Calculated properties

crystal; space group; system; method; remark; result; measured
MnS2; Pa-3; spins ferromagnetic; PBEsol; -; formation enthalpy -0.61 eV per atom; MnS2 (hauserite, Pa-3): formation enthalpy = -223.8 kJ/mol (298.15 K)
HfNb3Si4; Pm; +1.2% uniaxial strain along [100]; PBE; -; "maximum distance from Hf to its first-shell neighbors 2.856 angstrom; average Poisson strain -0.346 %"; -
MgCd2Zn3O6; Cm; at 5 GPa; HSE06@PBE; -; calculated minimum direct band gap 2.163 eV; -
GeC5; P3m1; +2.4% biaxial strain in the (0001) plane; LDA; -; "average electronic part of the relative permittivity 7.244; polarization-averaged long-wavelength refractive index 2.692; Δn (n_e − n_o) -0.043"; -
GeNiSi; F-43m; on the lattice of CoNiSi; PET-OMat-S (machine-learned potential); without LO-TO splitting; highest phonon wavenumber at q = 0 (without LO–TO splitting) 328 1/cm; -
rhombohedral perovskite KNbO3; -; -0.8% biaxial strain in the (0001) plane; PBE; without LO-TO splitting; highest phonon wavenumber at q = 0 (without LO–TO splitting) 590 1/cm; unstrained KNbO3 (R3m): highest zone-centre phonon = 600 cm⁻¹ (A1(TO) frequency)
Cs2LiAsI6; P4/mmm; +2% biaxial strain in the (001) plane; PBEsol; -; "density of states within about 0.2 eV of the Fermi energy 0.388 states/eV per atom; energy difference ΔE with respect to the unstrained lattice 3.709 meV atom⁻¹; mean in-plane stress σ_∥ (positive = tensile) 0.757 GPa"; -
Th2Zn17-type Th2Co17; -; +3% uniaxial strain along [11-20]; r2SCAN; -; magnetization M 1.37 μ_B/atom; unstrained Th2Co17 (Th2Zn17 type, R-3m): saturation moment per atom = 1.27 μB (0 K)
Ga5AlAs6; Cm; +1.5% biaxial strain in the (001) plane; PBE; -; "unit-cell edge length a 7.162 angstrom; lattice parameter b 12.41 angstrom; unit-cell edge length c 7.025 angstrom; crystal density 4.667 g cm⁻³; average distance from each atom to its closest neighbor 2.496 angstrom; shortest Al nearest-neighbour distance 2.485 angstrom"; -
Hf3CN2; P-3m1; -0.8% biaxial strain in the (0001) plane; PBE; -; "unit-cell edge length a 3.222 angstrom; unit-cell edge length c 7.977 angstrom; crystal density 13.33 g cm⁻³; average distance from each atom to its closest neighbor 2.268 angstrom; shortest N nearest-neighbour distance 2.263 angstrom; maximum distance from N to its first-shell neighbors 2.324 angstrom"; -
Ga3Al3As2Sb4; Cm; -2.4% biaxial strain in the (100) plane; r2SCAN; -; electron effective mass 0.14 mₑ; -
Co3Ni5Si3Ge; Pm; -; GFN1-xTB (tight binding); without LO-TO splitting; highest phonon wavenumber at q = 0 (without LO–TO splitting) 375 1/cm; -